Computed values

We ran r2SCAN on Pd5Cu3 (space group C2/m) and found that its mean atomic volume is 13.9 A^3/atom.
We ran r2SCAN on BaAgCl6 (space group R-3m) and found that its mean atomic volume is 26.1 A^3/atom.
We ran r2SCAN+rVV10 on Sn2ZrS3Te3 (space group P3m1) and found that its mean atomic volume is 27.5 A^3/atom.
We ran PET-MAD-S 1.6 (machine-learned potential) on LaIrGa2 (space group Cmcm) and found that its mean atomic volume is 20.9 A^3/atom.
When Cd7Se5Te2 (space group R3m) is calculated with r2SCAN, the mean atomic volume is 30.6 A^3/atom.
We ran HISS on Sn2O (space group P42/mnm) and found that its mean atomic volume is 21.4 A^3/atom.
We ran PET-MAD-S 1.6 (machine-learned potential) on Ge2BiSbTe6 (space group Cm) and found that its mean atomic volume is 31.5 A^3/atom.
When BaVMnP2 (space group I-4m2) is calculated with PBEsol (remark: doubtful), the mean atomic volume is 18.6 A^3/atom.
In the lab, VRh (P4/mmm) at ambient pressure shows a volume of 13.58 Å³/atom (diffraction). We ran rMS-RPBEl on VRh (space group P4/mmm) (at 6 GPa) and found that its mean atomic volume is 13.2 A^3/atom.
When CoCu6 (space group Fmmm) is calculated with MACE-MPA-0 (machine-learned potential), the mean atomic volume is 11.9 A^3/atom.
We ran rVV10 on C12H8AuN5O3 (space group C2) and found that its mean atomic volume is 11.3 A^3/atom.
When Ge4SSe2Te (space group P2/m) (at 3 GPa) is calculated with PBEsol, the mean atomic volume is 21.0 A^3/atom.
When unstrained BiNbO4 (P-1) is measured, the volume is 13.55 Å³/atom (diffraction). When BiNbO4 (space group Cmc21) (+1% uniaxial strain along [100]) is calculated with HSE06, the mean atomic volume is 13.9 A^3/atom.
We ran r2SCAN+D3(BJ)-ATM+SOC on ordered C2Se0.5S2.5 (space group Pc) (at 2 GPa) and found that its mean atomic volume is 17.6 A^3/atom.
We ran rev-vdW-DF2 on ZrSnPt2Se8 (space group P1) and found that its mean atomic volume is 23.6 A^3/atom.
When ReB3 (space group R-3m) is calculated with PBEsol, the mean atomic volume is 9.0 A^3/atom.
In the lab, CuCl2 (C2/m) shows a volume of 21.92 Å³/atom (diffraction). When CuCl2 (space group P21/c) is calculated with LDA (remark: doubtful), the mean atomic volume is 17.9 A^3/atom.
We ran rVV10 on C12H6Te6 (space group C2/c) and found that its mean atomic volume is 17.7 A^3/atom.
We ran SevenNet-0 (machine-learned potential) on ZrSnSe2S2 (space group P-4) (+2.4% biaxial strain in the (110) plane) and found that its mean atomic volume is 33.8 A^3/atom.
When C8H6O4 (P-1) at ambient pressure is measured, the volume is 9.85 Å³/atom (298 K, diffraction). We ran rev-vdW-DF2 on C8H6O4 (space group P-1) (at 4 GPa) and found that its mean atomic volume is 8.0 A^3/atom.
When Lu2TiNbO7 (space group Cmcm) is calculated with PBEsol, the mean atomic volume is 11.8 A^3/atom.
We ran rev-vdW-DF2 on Ge4SiC3 (space group Pmm2) (at 4 GPa) and found that its mean atomic volume is 15.6 A^3/atom.
When AuInSe2 (space group I-42d) is calculated with PBEsol, the mean atomic volume is 27.1 A^3/atom.
When Co3Mn2Pd2Ni (space group P-4m2) is calculated with PBEsol, the mean atomic volume is 12.1 A^3/atom.
We ran r2SCAN on Ga5N3O3 (space group Pmm2) and found that its mean atomic volume is 12.4 A^3/atom.
When Ir3In4 (space group R-3m) is calculated with PET-OMat-S (machine-learned potential), the mean atomic volume is 19.1 A^3/atom.
When Ir3Ni (space group R-3m) is calculated with MACE-MPA-0 (machine-learned potential), the mean atomic volume is 13.7 A^3/atom.
In the lab, MnPd (Pm-3m) shows a volume of 15.63 Å³/atom (diffraction). We ran SevenNet-l3i5 (machine-learned potential) on B2 MnPd (space group Pm-3m) (remark: not the ground state) and found that its mean atomic volume is 15.3 A^3/atom.
When Y2CoMnCSi2 (space group Cm) (-3% uniaxial strain along [001]) is calculated with r2SCAN, the mean atomic volume is 15.2 A^3/atom.
When Ru2MoAl7Co (space group Cm) is calculated with PBEsol, the mean atomic volume is 13.9 A^3/atom.
When ordered Ba0.5Sr0.5Co2O4 (space group P-31m) is calculated with PBEsol (remark: not the ground state; doubtful), the mean atomic volume is 13.6 A^3/atom.
We ran PBEsol on In6GaP2Sb5 (space group R3m) and found that its mean atomic volume is 31.1 A^3/atom.